[DFT-HSE06] CrPtPdCu [#22]: density of states within about 0.4 eV of the Fermi energy = 0.438 states/eV per atom, electron spin polarization in an energy window around EF = 46.60 %, maximum local spin moment = 3.430 μB
[DFT (LDA)] cubic Cu3N (remark: without LO-TO splitting): highest-frequency Γ mode without LO–TO splitting = 710 1/cm [experimental value: Cu3N (cubic anti-ReO3, Pm-3m): highest zone-centre phonon 629.1 cm⁻¹ (film, FTIR reflectivity and transmissivity)]
[DFT-r2SCAN] PtCu5 [#123]: calculated energy band gap = 0.0 eV
[DFT-r2SCAN] AgAu2AsS4 [#121]: theoretical density = 6.551 g/cm³, average nearest-neighbor distance = 2.341 Å, lattice constant a = 5.732 Å, c-axis lattice parameter = 10.88 Å, ⟨dNN⟩ (Au site, 4-fold coordination) = 2.487 Å
[r2SCAN+D3(BJ)-ATM] MgScNO [Pmma]: static dielectric constant = 14
[HSE12s] ScIn2Al [#123]: elastic constant C33 = 119.9 GPa, elastic constant C44 = 31.88 GPa, Poisson's ratio (Voigt–Reuss–Hill average) = 0.285, longitudinal sound velocity vl (polycrystalline) = 4.457 km s⁻¹, polycrystalline shear wave velocity = 2.445 km s⁻¹, Debye temperature ΘD from the average sound velocity = 295.0 K
[rev-vdW-DF2] Ag2S3 [#43] (remark: doubtful: it includes the strain energy of another functional's geometry): ΔEf = -0.1 eV/atom
[GFN1-xTB (tight binding)] ordered AlP0.8As0.2 [#119]: mean atomic volume = 21 Å³ per atom